Computed values

tetragonal Mn2Sb [P4/nmm]
functional: vdW-DF-cx
magnetic moment per atom: 0.47 μB per atom
experiment: saturation moment per atom 0.627 μB (tetragonal)

hexagonal Ti2Ga [P63/mmc]
functional: optB88-vdW
magnetic moment per atom: 0.00 μB per atom

BaMnF4 [Cmc21]
functional: MS2
remark: in its own antiferromagnetic order
magnetic moment per atom: 0.00 μB per atom

lawrencite (ferrous chloride)
functional: AM05
remark: it relaxed far from the starting structure
magnetic moment per atom: 1.33 μB per atom
experiment: saturation moment per atom 1.467 μB (single crystal, in a saturating field, 4.2 K, saturation magnetisation above the metamagnetic transition)

spinel manganese ferrite [Fd-3m]
functional: BLYP
magnetic moment per atom: 0.71 μB per atom
experiment: saturation moment per atom 0.657 μB (spinel, 0 K)

hexagonal EuAuSb [P63/mmc]
functional: B3LYP
remark: in its own antiferromagnetic order
magnetic moment per atom: 0.00 μB per atom
experiment: saturation moment per atom 2.28 μB (single crystal, in a saturating field, along c, Isothermal magnetization at 2 K)

Ti4Ni2O [Fd-3m]
functional: r2SCAN+D3
magnetic moment per atom: 0.38 μB per atom

C15 TaV2 [Fd-3m]
functional: r2SCAN+D4
magnetic moment per atom: 0.00 μB per atom